Li8TiGeO8 (Amm2) by PBEsol0 => calculated band gap 6.87 eV
YSc2GaN4 (R-3m) by HSE06 => calculated band gap 1.47 eV
zinc-blende beryllium selenide, +1% uniaxial strain along [110] by HSE06@PBE => calculated band gap 3.38 eV [observed: unstrained BeSe (adamantine, F-43m): band gap 4.3 eV (300 K)]
W3Re (P4/mmm, No. 123) by PBEsol => calculated band gap 0.00 eV [observed: W3Re (A15, Pm-3n): band gap 0 eV (a metal, no gap)]
rhombohedral barium titanate (R3m, No. 160) by HSE06 => calculated band gap 3.69 eV [observed: BaTiO3 (perovskite, P4mm): band gap 3.3 eV (approximate)]
columbite titanium dioxide by HSE06 => calculated band gap 4.12 eV [observed: TiO2 (Pbcn): band gap 3.18 eV (powder, nanostructure, valence-loss EELS and UV-VIS diffuse reflectance)]
NbWMo2S8 (Pmm2), -1% biaxial strain in the (010) plane by r2SCAN => calculated band gap 0.00 eV
Ba2ZrPbO6 (P4/mmm, No. 123) by HSEsol => calculated band gap 1.33 eV
In2AlGaO6 (R3), at 6 GPa by HSE06@PBE => calculated band gap 3.97 eV
Co5Cu (P-3m1, No. 164), -0.8% biaxial strain in the (0001) plane by WC => calculated band gap 0.00 eV
AlN (aluminum nitride) (Fm-3m, No. 225), at 3 GPa by PBE0+D3(BJ) => calculated band gap 6.92 eV [observed: AlN (2H wurtzite, P63mc) at ambient pressure: band gap 6.3 eV (direct)]
VSnS4 (P-3m1) by r2SCAN+rVV10 => calculated band gap 0.00 eV
HfZrO4 (HZO) (Pc, No. 7) by PBE0@PBE => calculated band gap 6.65 eV
PbSi7C4Ge4 (P3m1, No. 156), on the lattice of SnSi7C4Ge4 by PBEsol => calculated band gap 0.00 eV
wurtzite copper(I) iodide, +3% uniaxial strain along [0001] by PBEsol0 => calculated band gap 2.43 eV [observed: unstrained CuI (zincblende, F-43m): band gap 3.1 eV]
CdZn2S3 (P3m1, No. 156) by TPSS => calculated band gap 1.57 eV
LiSbTe2 (R3m, No. 160) by HSE06@PBE => calculated band gap 0.61 eV
Ti2TaNbAl12 (Pmmm, No. 47), +2% uniaxial strain along [100], other dimensions held by PBEsol => calculated band gap 0.00 eV
Mg2GeSiO6 (R3, No. 146) by PBEsol => calculated band gap 4.66 eV
Al2NP (R3m, No. 160), +1% uniaxial strain along [1-100] by r2SCAN => calculated band gap 0.00 eV
Ag2ClBr (R-3m), +3% biaxial strain in the (0001) plane, other dimensions held by WC => calculated band gap 0.60 eV
Mo3S4Se2, sheet by HSE06@PBE => calculated band gap 2.24 eV
GeSi3C6 (Cm, No. 8), -1% biaxial strain in the (001) plane by PBEsol+D3 => calculated band gap 0.00 eV
Ti3NbO8 (Immm, No. 71), on the lattice of Ti3VO8 by r2SCAN => calculated band gap 0.00 eV
W2SSe3 (P-3m1, No. 164) by HSE06@PBE => calculated band gap 1.02 eV
MgZnO2 (P3m1, No. 156) by HSE06@PBE => calculated band gap 3.58 eV [observed: Mg0.5Zn0.5O (alloy): band gap 4.5 eV (film, metastable solid solution)]
LaLuAl2O6 (P-3m1), at 6 GPa by PBE0@PBE => calculated band gap 6.23 eV
Cs2TiCl6 (Fm-3m), at 6 GPa by HSE06 => calculated band gap 3.48 eV [observed: Cs2TiCl6 (Fm-3m): optical gap 2.54 eV (film, optical absorption onset)]
Hf2ZrTiO8 (I-4, No. 82), -2.4% biaxial strain in the (100) plane by r2SCAN+D3(BJ) => calculated band gap 3.84 eV
AlBN2 (R3m), +0.5% biaxial strain in the (0001) plane by PBE0@PBE => calculated band gap 5.12 eV
In4Ga4SSe7 (P3m1), -1.5% biaxial strain in the (0001) plane by HSE06@PBE => calculated band gap 1.50 eV
Mn5Si3-type pentatantalum trisilicide, -1% biaxial strain in the (0001) plane by PW91 => calculated band gap 0.00 eV [observed: unstrained Ta5Si3 (hexagonal, P63/mcm): band gap 0 eV (metallic, no gap)]